First-principles data

formula & symmetry & system & method & remark & average volume per atom [A^3/atom] & observed \\
\hline
NaZnP & P4/nmm & +3% uniaxial strain along [001] & PBE & - & 20 & - \\
orthorhombic NbAlO$_4$ & Pbcn & +1.2% biaxial strain in the (001) plane & SevenNet-0 (machine-learned potential) & - & 11 & - \\
trigonal SnSSe & P3m1 & P3m1 order with 20% unlike pairs & r2SCAN+D3(BJ) & - & 25 & - \\
trigonal ReSnS$_2$Se$_2$ & P3m1 & - & rev-vdW-DF2 & - & 22 & - \\
W2HfSnS8 & C2/m & - & PBEsol & - & 21 & - \\
monoclinic Zn$_4$S$_3$Se & Pm & - & Stillinger-Weber (force field) & - & 21 & - \\
tetragonal SnHfO$_4$ & P4/mmm & at 12 GPa & PBEsol & - & 10 & - \\
high quartz (SiO$_2$) & - & - & r2SCAN & - & 14 & volume = 13.23 Å³/atom (diffraction) \\
rhombohedral Ga$_3$In$_4$P$_6$As & R3m & - & GFN1-xTB (tight binding) & - & 25 & - \\
trigonal Mo$_3$WSTe$_7$ & P3m1 & - & rev-vdW-DF2 & - & 24 & - \\
Ag5CuGe2 & Pmm2 & - & PBEsol & - & 16 & - \\
rhombohedral HfAl$_2$BaO$_6$ & R32 & - & MACE-MPA-0 (machine-learned potential) & - & 11 & - \\
Ti2ZrCN2 & P3m1 & -2% uniaxial strain along [1-100] & PBEsol & - & 10 & - \\
LiCaAlAs2 & Pmmm, No. 47 & - & PET-OMat-S (machine-learned potential) & - & 27 & - \\
tetragonal NbK$_3$O$_8$ & I$\bar{4}$2m & - & PBE & - & 16 & - \\
NbMoPt6 & P-6m2 & +1% uniaxial strain along [0001] & optB88-vdW & - & 16 & - \\
monoclinic MnCdSe$_2$ & Cm & +2.25% uniaxial strain along [001] & PET-OMat-S (machine-learned potential) & - & 28 & - \\
orthorhombic NbTiSiGe & Pmm2 & - & PBE & - & 16 & - \\
orthorhombic Al$_2$GaP$_3$ & Imm2 & - & r2SCAN & - & 20 & - \\
tetragonal AlGa$_2$P$_3$ & I$\bar{4}$m2 & -0.75% biaxial strain in the (001) plane & PBEsol & - & 20 & - \\
monoclinic W$_4$S$_7$Te & Cm & -1.6% uniaxial strain along [100] & GFN1-xTB (tight binding) & - & 17 & - \\
orthorhombic GeSi$_{15}$ & Amm2 & +1.5% biaxial strain in the (010) plane & CHGNet 0.3.0 (machine-learned potential) & - & 21 & - \\
defect chalcopyrite Al$_2$CdS$_4$ & I$\bar{4}$ & -1.2% biaxial strain in the (110) plane & PET-MAD-S 1.6 (machine-learned potential) & - & 22 & unstrained Al2CdS4 (I-4): volume = 22.82 Å³/atom (diffraction) \\
trigonal PdCo$_3$ & P$\bar{3}$m1 & - & EAM (force field) & - & 12 & - \\
tetragonal WSiC$_2$ & P$\bar{4}$m2 & - & LDA & - & 11 & - \\
Hg2Cd4SeSTe4 & C2, #5 & - & r2SCAN & - & 33 & - \\
Ni4InGaAl2 & Pmmm & - & PBEsol & - & 13 & - \\
rhombohedral Ni$_4$GeSi$_3$ & R3 & +2.4% uniaxial strain along [1-100] & PBE & - & 12 & - \\
α-AlF$_3$ & - & - & LDA & - & 10 & volume = 10.90 Å³/atom (diffraction) \\
TiMo2NbO8 & C2/m & - & PBE & not the ground state & 11 & - \\
cubic CoFe$_7$ & Im$\bar{3}$m & - & MACE-MPA-0 (machine-learned potential) & - & 12 & - \\
rhombohedral Sn$_4$SiGe$_5$ & R3m & - & MACE-MPA-0 (machine-learned potential) & - & 28 & - \\